Task: estimate the Boltzmann equation in r2SCAN result for Ruddlesden–Popper Sr3Ti2O7 (I4/mmm, no. 139).
Answer: share of the lattice thermal conductivity that is tunnelling between modes in r2SCAN at 300 K 17.42 %, ratio of the best direction's lattice thermal conductivity to the worst's at 300 K by the Boltzmann equation in r2SCAN 1.95, lattice thermal conductivity in its worst direction at 300 K by the Boltzmann equation in r2SCAN 2.91 W/(m K), mean width of the phonons, as a share of their frequency, in r2SCAN at 300 K 4.2 % and mean lattice thermal conductivity at 300 K by the Boltzmann equation in r2SCAN 4.76 W/(m K)

Task: estimate the r2SCAN result for orthorhombic NaCd3O4 (Cmmm, no. 65).
Answer: bulk modulus 118 GPa

Task: estimate the r2SCAN+rVV10 result for Ag2HgSiTe4 (I-4).
Answer: net magnetic moment 0.00 μB per atom

Task: estimate the HSEsol result for V4O7 (P-1).
Answer: net magnetic moment 0.55 μB per atom

Q: What does anisotropic Eliashberg theory in r2SCAN give for tetragonal Ti2Tc3 (I4/mmm, no. 139)?
A: The superconducting temperature by anisotropic Eliashberg theory in r2SCAN, with any correction for spin-orbit coupling is 0.0 K.

Task: estimate the r2SCAN result for a tetragonal GdFe2Ge2(105) slab (I4/mmm, no. 139).
Answer: surface energy 1.45 J/m²

Q: What does r2SCAN give for ReOs3 (Pm-3m)?
A: The volume is 14.2 Å³ per atom.

Task: estimate the r2SCAN result for tetragonal Pt2Ge (I4/mmm, no. 139).
Answer: density 15.42 g/cm³, energy above competing phases -33 meV/atom, cohesive energy 5.51 eV/atom and states at Fermi level 0.25 per eV per atom

Task: estimate the HSE06 result for CaLaAgF6 (P3).
Answer: computed band gap 5.51 eV

Q: What does r2SCAN give for monoclinic LaZnC (C2/m, no. 12)?
A: The volume is 20.3 Å³ per atom.

Q: What does r2SCAN+U give for monoclinic CuMn2O5 (C2/c, no. 15)?
A: The bulk modulus is 193 GPa.

Q: What does r2SCAN give for cubic ScIr3B (Pm-3m, no. 221)?
A: The shear modulus is 131 GPa and the Young's modulus is 337 GPa.

Q: What does r2SCAN give for rhombohedral Ba2SrTeO6 (R-3, no. 148)?
A: The net magnetic moment is 0.00 μB per atom.

Q: What does r2SCAN give for tetragonal MgZrAl2 (P4/mmm, no. 123)?
A: The bulk modulus is 93 GPa.

Task: estimate the Boltzmann equation in r2SCAN result for Na2O (Fm-3m).
Answer: share of the lattice thermal conductivity that is tunnelling between modes at 300 K by the Boltzmann equation in r2SCAN 3.28 %, ratio of the best direction's lattice thermal conductivity to the worst's at 300 K by the Boltzmann equation in r2SCAN 1.00, lattice thermal conductivity in its worst direction at 300 K by the Boltzmann equation in r2SCAN 9.96 W/(m K), mean width of the phonons, as a share of their frequency, at 300 K by the Boltzmann equation in r2SCAN 4.57 %, mean lattice thermal conductivity at 300 K by the Boltzmann equation in r2SCAN 9.96 W/(m K) and mean lattice thermal conductivity in r2SCAN at 300 K in grains of 20 nm 5.17 W/(m K)

Task: estimate the HSE06 result for scheelite-type SrMoO4.
Answer: computed least direct gap 5.22 eV

Q: What does optB86b-vdW give for α-GeSe (Pnma, no. 62)?
A: The volume is 23.2 Å³ per atom.
Experimentally, it has a volume of 22.57 Å³/atom (diffraction).

Q: What does r2SCAN give for cubic Sr4Se3 (Pm-3m, no. 221)?
A: The bulk modulus is 37 GPa.

Q: What does r2SCAN+rVV10 give for HgSbP (P3m1)?
A: The net magnetic moment is 0.00 μB per atom.

Q: What does r2SCAN give for orthorhombic CuZn2InS4 (Pmn2_1, no. 31)?
A: The net magnetic moment is 0.00 μB per atom.

Task: estimate the HSE06 result for tetragonal FeSb2O6 (P4_2/mnm, no. 136).
Answer: volume 11.4 Å³ per atom

Q: What does r2SCAN give for orthorhombic Mg2Pt2Ga (Immm, no. 71)?
A: The root-mean-square Fermi velocity is 10.28 10⁵ m/s, the plasma frequency along a is 8.62 eV, the plasma frequency along b is 5.06 eV and the plasma frequency along c is 6.05 eV.

Task: estimate the HSE06 result for BaCuScSe3 (Cmcm).
Answer: computed band gap 1.46 eV

Q: What does HSE06 give for orthorhombic Mn2VO5 (Pnma, no. 62) (remark: the magnetic order is undecided)?
A: The largest atomic moment is 4.18 μB, the magnetisation is 0.12 T and the lead of parallel spins over the best other order is -28 meV per magnetic atom.

Q: What does r2SCAN with independent particles and HSE06's gap, where absorption reaches 1 per μm give for rhombohedral LuBiO3 (R3c, no. 161) (remark: by direct transitions alone, 0.22 eV above the indirect gap)?
A: The photon energy at which absorption reaches 1 per μm is 4.64 eV.

Task: estimate the r2SCAN result for WC-type HfS (P-6m2).
Answer: mean absorption of a small sphere in water from 400 to 700 nm 11.4 μm² per μm³

Task: estimate the r2SCAN result for a hexagonal Lu2NS(10-13) slab (P6_3/mmc, no. 194).
Answer: work function 2.87 eV

Task: estimate the r2SCAN result for SrCa2Si2As4 (C2/c).
Answer: density 3.86 g/cm³, energy above competing phases 13 meV/atom and cohesive energy 3.95 eV/atom

Task: estimate the r2SCAN+rVV10 result for orthorhombic LiAu2Ga2 (Pmmn, no. 59).
Answer: formation energy -0.34 eV per atom

Q: What does Boltzmann equation in r2SCAN+rVV10 give for rhombohedral ScInTe3 (R3m, no. 160) (temperature: 300, grain: 1)?
A: The mean lattice thermal conductivity at 300 K by the Boltzmann equation in r2SCAN is 4.40 W/(m K), the lattice thermal conductivity in its worst direction at 300 K by the Boltzmann equation in r2SCAN is 1.47 W/(m K), the ratio of the best direction's lattice thermal conductivity to the worst's at 300 K by the Boltzmann equation in r2SCAN is 3.99, the mean width of the phonons, as a share of their frequency, at 300 K by the Boltzmann equation in r2SCAN is 1.23 %, the share of the lattice thermal conductivity that is tunnelling between modes at 300 K by the Boltzmann equation in r2SCAN is 0.90 % and the mean lattice thermal conductivity in grains of 1 nm at 300 K by the Boltzmann equation in r2SCAN is 0.269 W/(m K).

Task: estimate the r2SCAN result for triclinic Mg4In5Ga (P-1, no. 2).
Answer: spread of the superconducting gap over the Fermi surface in r2SCAN, with any correction for spin-orbit coupling 25 %, London penetration depth without defects in r2SCAN, with any correction for spin-orbit coupling 33 nm, coherence length without defects 618 nm, product of λ and the phonons' mean square energy in r2SCAN, with any correction for spin-orbit coupling 95 meV² and logarithmic mean energy of the phonons that couple in r2SCAN, with any correction for spin-orbit coupling 9.2 meV

Task: estimate the r2SCAN result for Zr2Fe2Ni5 (C2/m).
Answer: shear modulus 67 GPa and Young's modulus 180 GPa